intermetallic Ag2CuSn in P-6m2, no. 187 by DFT-r2SCAN (remark: doubtful) → density of states within about 0.2 eV of the Fermi level 0.325 states/eV per atom
TiNbSiGe in Pmm2, no. 25, +1% biaxial strain in the (001) plane by DFT-PBEsol → density of states within about 0.2 eV of the Fermi level 0.564 states/eV per atom, energy relative to the unstrained cell 3.198 meV/atom, mean in-plane stress, positive in tension 3.330 GPa
TiReSe4 (titanium rhenium selenide) in P-6m2, no. 187, at 2 GPa by rev-vdW-DF2 → density of states within about 0.2 eV of the Fermi level 0.760 states/eV per atom
cubic NbN, on the lattice of ZrN by optB88-vdW → density of states within about 0.2 eV of the Fermi level 0.573 states/eV per atom, shear modulus (Hill average) 86.82 GPa, Young's modulus (Hill average) 224.2 GPa, elastic constant C11 359.5 GPa, elastic constant C12 88.86 GPa, elastic constant C44 64.00 GPa [measured: unstrained NbN (Fm-3m): shear modulus = 165 GPa (Voigt average of elastic constants measured by neutron scattering), Young's modulus = 400 GPa (sound velocity), C11 = 608 GPa (295 K, neutron scattering), C12 = 134 GPa (295 K, neutron scattering), C44 = 117 GPa (295 K, neutron scattering)]
ReO3 in P6322, -1.5% biaxial strain in the (0001) plane by DFT-PBE → density of states within about 0.2 eV of the Fermi level 0.225 states/eV per atom, energy relative to the unstrained cell 5.016 meV/atom, mean in-plane stress, positive in tension -4.659 GPa
Sr2Ti2P2OF2 in I4/mmm, no. 139 by DFT-PBEsol → density of states within about 0.2 eV of the Fermi level 0.416 states/eV per atom
Hf2VCN2 in Imm2, -1.5% biaxial strain in the (010) plane by rSCAN (remark: not the ground state; doubtful) → density of states within about 0.2 eV of the Fermi level 0.478 states/eV per atom
CePtSi2 (cerium platinum silicide) in Cmcm, no. 63, -0.5% biaxial strain in the (100) plane by DFT-PBE (remark: doubtful) → density of states within about 0.2 eV of the Fermi level 1.426 states/eV per atom
Hg4As (mercury arsenide) in R-3m, no. 166 by WC → density of states within about 0.2 eV of the Fermi level 0.472 states/eV per atom
ordered Na0.5Li0.5Ba3N in P-6m2, no. 187, +3% biaxial strain in the (0001) plane by PW91 → density of states within about 0.2 eV of the Fermi level 0.753 states/eV per atom
intermetallic TiW in R-3m, no. 166 by DFT-PBE → density of states within about 0.2 eV of the Fermi level 1.497 states/eV per atom, mean Fermi velocity 3.744 10⁵ m/s
α′-Ag3In by PBE+D3(BJ) (remark: doubtful) → density of states within about 0.2 eV of the Fermi level 0.300 states/eV per atom
Mn3Co3Sn2 in Amm2, -1% biaxial strain in the (001) plane by DFT-PBE → density of states within about 0.2 eV of the Fermi level 1.114 states/eV per atom, spin polarisation near the Fermi level -35.37 %, largest spin moment on one atom 2.402 μB, energy relative to the unstrained cell 1.865 meV/atom, mean in-plane stress, positive in tension -1.817 GPa
FeCoB2 in Pmc21, -2.4% biaxial strain in the (001) plane by DFT-PBEsol → density of states within about 0.2 eV of the Fermi level 0.552 states/eV per atom, spin polarisation near the Fermi level -57.67 %, largest spin moment on one atom 1.063 μB, mean in-plane stress, positive in tension -12.16 GPa
ordered Ba0.5Ca0.5PbO3 in P4/mmm, no. 123 by DFT-PBE (remark: doubtful) → density of states within about 0.2 eV of the Fermi level 0.114 states/eV per atom
intermetallic W2CoPt in Pmm2, no. 25, at 2 GPa by revTPSS → density of states within about 0.2 eV of the Fermi level 0.555 states/eV per atom, mean Fermi velocity 4.567 10⁵ m/s
NaPt3B in P6/mmm by PW91 → density of states within about 0.2 eV of the Fermi level 0.307 states/eV per atom
ordered Hf0.5Zr0.25Ti0.25Si in Pm, no. 6, +1.5% biaxial strain in the (001) plane by DFT-PBEsol → density of states within about 0.2 eV of the Fermi level 0.271 states/eV per atom, energy relative to the unstrained cell 6.260 meV/atom, mean in-plane stress, positive in tension 4.112 GPa
ordered CrHf0.5Zr0.5N2 in P2/m, no. 10 by DFT-r2SCAN → density of states within about 0.2 eV of the Fermi level 0.215 states/eV per atom, spin polarisation near the Fermi level -64.09 %, largest spin moment on one atom 2.435 μB
PtPdTe4 (platinum palladium telluride) in P2/m, no. 10, +2% biaxial strain in the (001) plane by DFT-PBEsol → density of states within about 0.2 eV of the Fermi level 0.449 states/eV per atom, energy relative to the unstrained cell 6.554 meV/atom, mean in-plane stress, positive in tension 2.119 GPa
K2TaCl6 (potassium tantalum chloride) in Fm-3m, no. 225 by DFT-PBE → density of states within about 0.2 eV of the Fermi level 0.798 states/eV per atom
gamma′-Ni3Al by DFT-PBEsol → density of states within about 0.2 eV of the Fermi level 0.908 states/eV per atom, mean Fermi velocity 2.375 10⁵ m/s, spin polarisation near the Fermi level -37.41 %, largest spin moment on one atom 0.240 μB [measured: ordered moment = 0.075 μB (cubic Cu3Au type (L1_2), for Ni, magnetisation)]
HfTa4C5 (hafnium tantalum carbide) in Immm, no. 71, -1% uniaxial strain along [001] by DFT-PBE → density of states within about 0.2 eV of the Fermi level 0.266 states/eV per atom, energy relative to the unstrained cell 1.951 meV/atom, uniaxial stress, positive in tension -5.068 GPa
Hf2Zr2CN3 in R-3m by optB88-vdW → density of states within about 0.2 eV of the Fermi level 0.294 states/eV per atom